Calculated properties

[r2SCAN] rutile MgF2 (P42/mnm), (110) surface, 13.1 Å film: calculated band gap = 6.95 eV; vs experimental value: bulk MgF2 (P42/mnm): band gap = 12.4 eV (reflectance)
[r2SCAN+D3(BJ)+SOC] alpha-YSF (P4/nmm), (100) surface, 9.3 Å film: calculated band gap = 2.43 eV
[LDA] I₂Se₂Zr (C2/m), isolated sheet, 2-layer: calculated band gap = 1.21 eV
[HSE06] HfTiMoNi (F-43m), (110) surface, 8.8 Å film: calculated band gap = 0.00 eV
[vdW-DF2] ZrPdSn (Pnma), (001) surface, 11.8 Å film: calculated band gap = 0.00 eV
[PBEsol] praseodymium ruthenium silicide (PrRuSi₂) (P2₁/m): calculated band gap = 0.00 eV
[r2SCAN+rVV10] FLuO₃Se (P2₁/m): calculated band gap = 4.16 eV
[HSE06] cotunnite-type F₂Mn(001) surface, t_film = 13.7 Å (remark: not the ground state; doubtful: the cells may differ in a second way, such as a distortion that only some of them made, so their differences needn't come from the stated change): calculated band gap = 4.30 eV; vs experimental value: bulk F2Mn (phase not stated): band gap = 9.9 eV (polymorph uncertain)
[DSH] ordered Mg₀.₆Zn₀.₄S₀.₂Se₀.₈ (C2): calculated band gap = 3.89 eV
[HSEsol] titanium tantalum nitride (Ti₃TaN) (Pm3̄m): calculated band gap = 0.00 eV
[PBEsol] AuCoIn₆NiPd (Pm): calculated band gap = 0.00 eV
[HSE06] rhodium zinc boride (Rh₂ZnB) (Cmcm), (110) face, t_film = 11.2 Å: calculated band gap = 0.00 eV
[r2SCAN+SOC] Y-Ir-Zn compound YIrZn (Cmcm), (100) face, t_film = 4.1 Å: calculated band gap = 0.00 eV
[TM] HfPd3 (R-3m), (0001) surface, 11.5 Å film: calculated band gap = 0.00 eV
[LDA] calcium palladium platinum germanide (CaPdPtGe₂) (P4/nmm): calculated band gap = 0.00 eV
[HSE06] Mg-Zr-Ag compound MgZrAg (P4/nmm): calculated band gap = 0.00 eV
[BEEF-vdW] quaternary Heusler CrFeCoGe (F-43m): calculated band gap = 0.00 eV
[HSE06] zirconium titanium tungsten silicide (ZrTiWSi₂) (Cmmm): calculated band gap = 0.00 eV
[HSE06] Hg-Bi compound HgBi₂ (P3̄m1), (101̄0) face, t_film = 3.9 Å: calculated band gap = 0.00 eV
[HSEsol] Ba-Mg-Bi compound Ba₂MgBi₂ (Cmc2₁), (100) face, t_film = 9.9 Å: calculated band gap = 0.80 eV
[GW (G0W0@PBEsol)] InGaSb2 (Pmc21), (110) surface, 3.9 Å film: calculated band gap = 2.16 eV; vs experimental value: bulk Ga0.5In0.5Sb (alloy, F-43m): band gap = 0.34 eV
[PBEsol] yttrium scandium telluride (YSc₂Te₄), (001)-oriented film, thickness t ≈ 13 Å (ordered-cell indices), Se substitution at the outermost Te sites: calculated band gap = 0.00 eV
[HSE06] Ca2In3 (Fdd2): calculated band gap = 0.00 eV
[HSE06] strontium scandium arsenide (SrScAs) (P4/nmm), (100) face, t_film = 19.1 Å: calculated band gap = 0.00 eV
[HSE06] iron palladium phosphide (FePdP) (P4/nmm), (100) face, t_film = 9.0 Å: calculated band gap = 0.00 eV
[r2SCAN] Ir-Co compound IrCo₈ (I4/mmm): calculated band gap = 0.00 eV
[HSE12s+SOC] ordered In₀.₄Ga₀.₆P₀.₂Sb₀.₈(112̄0) surface (R3m), t_film = 8.7 Å: calculated band gap = 1.23 eV
[SOGGA] Mo₃Re₂S₇Te₃ (Cm), isolated sheet, 2-layer: calculated band gap = 0.00 eV
[MGGAC] Mn-Fe compound Mn₅Fe (P6̄m2): calculated band gap = 0.00 eV
[HSE06] titanium nitride (Ti₆N₅) (C2/m): calculated band gap = 0.00 eV
[PBE0@PBE] Al₂As₅Ga₃InP (Cm): calculated band gap = 2.05 eV
[SCAN+rVV10] Ba4As2O (I4mm), (100) surface, 12.6 Å film (remark: doubtful: the gap is so narrow that the bands may be crossed or inverted): calculated band gap = 0.07 eV